Computed values

1. NaLiTaNbO<sub>6</sub> (C2): PBEsol mass per unit volume 5.149 g/cc, mean distance to the closest neighbouring atom 1.993 Å, cell length a 5.122 Å, unit-cell parameter b 9.657 Å, c-axis lattice parameter 5.286 Å, interaxial angle β in the conventional cell 99.58 °
2. TiNi2In (Fm-3m), Hf substituting for Ti, 12.5% Hf: r2SCAN cell length a 6.092 Å, mean distance between the dopant and its 8 nearest neighbours 2.679 Å, change in average atomic volume 1.002 %
3. MgCd2Zn3O6 (Cm): PBEsol bulk modulus 123 GPa
4. PbSe (Cmcm), sheet, 1 layer: PBE0@PBE EA 2.64 eV [measured: PbSe (Fm-3m): electron affinity 4.2 eV]
5. Ga<sub>2</sub>Al<sub>3</sub>P<sub>3</sub>As<sub>2</sub>(100) surface (Imm2), 5.9 Å thick film: LDA EA 5.15 eV
6. GeIn<sub>2</sub>Te<sub>4</sub> (R-3m), two-dimensional crystal, 2-layer slab: r²SCAN+rVV10 N(E) within ~0.2 eV of E<sub>F</sub> 0.188 states/eV per atom
7. K<sub>2</sub>H<sub>4</sub>PN (Pm): PBEsol (remark: doubtful: it includes the strain energy of another functional's geometry) E<sub>f</sub> -0.33 eV/atom
8. WTeS (C2/m), In substituting for W (site 2 of 2), 12.5% In: LDA computed energy separation between the highest filled and lowest empty states 0.000 eV
9. Cs2HfCl6 (Fm-3m), (111) surface, 6.0 Å film: optB88-vdW computed minimum direct band gap 4.393 eV [measured: bulk Cs2HfCl6 (Fm-3m): optical gap 5.6 eV (powder, photoluminescence excitation maximum of the intrinsic 375 nm emission)]
10. cubic perovskite CaTiO<sub>3</sub>: PBEsol maximum phonon frequency at Γ (simulation cell) 885.5 1/cm
11. GaAlN<sub>2</sub> (P3m1), Zn-on-Ga substitution, 1 of 9 replaced: LDA substitution energy E<sub>sub</sub> 2.64 eV
12. 9R-ZnS (R3m), (11-20) surface, 5.8 Å film: r2SCAN computed minimum direct band gap 3.135 eV [measured: bulk ZnS (β, zincblende, F-43m): band gap 3.84 eV]
13. CaBiS<sub>2</sub>F (P4/nmm), two-dimensional crystal, 1L: HSE03 computed band gap 1.07 eV
14. HfZr<sub>2</sub>TiN<sub>4</sub> (P4/mmm), W-on-Zr substitution, x_W = 25%: LDA (VWN) N(E) within ~0.4 eV of E<sub>F</sub> 0.370 states/eV per atom
15. NaYSeS (Cm): rVV10 computed band gap 1.99 eV
16. 1T-PtSe2 (P-3m1), sheet, 3 layers: MS2 ionization potential (IP) 4.76 eV
17. 3R-MoS<sub>2</sub>, two-dimensional crystal, 4-layer slab: LDA (remark: doubtful) EA 4.31 eV [measured: MoS2 (P63/mmc): electron affinity 4 eV]
18. TeSe (C2), Bi-on-Te substitution (site 1 of 2), x_Bi = 16.7%: PBEsol cell length a 13.03 Å, unit-cell parameter b 4.162 Å, c-axis lattice parameter 7.367 Å, mean distance between the dopant and its 2 nearest neighbours 2.824 Å, change in average atomic volume -0.099 %
19. ZrSSe (P3m1), sheet, 5 layers: PBE+D3(BJ) mean distance to the closest neighbouring atom 2.600 Å, height difference Δz between the highest and lowest atoms 26.62 Å, average interlayer distance d 5.892 Å
20. WMoN<sub>2</sub> (P3m1), Sb-on-W substitution (site 2 of 2), 1 of 8 replaced: PBE N(E) within ~0.4 eV of E<sub>F</sub> 0.468 states/eV per atom
21. NbMo (Cmmm), (010) surface, 18.2 Å film: PBEsol N(E) within ~0.2 eV of E<sub>F</sub> 0.767 states/eV per atom
22. AlAs8Ga6In (Pm, #6): r²SCAN+D3(BJ) (remark: doubtful: it includes the strain energy of another functional's geometry) E<sub>f</sub> -0.43 eV/atom
23. Fe3NiAu4 (P2/m): LDA (VWN) computed band gap 0.00 eV
24. WMoSe<sub>2</sub>Te<sub>2</sub> (Imm2): PBE computed maximum gap around the Fermi energy 0.659 eV, computed energy separation between the highest filled and lowest empty states 0.659 eV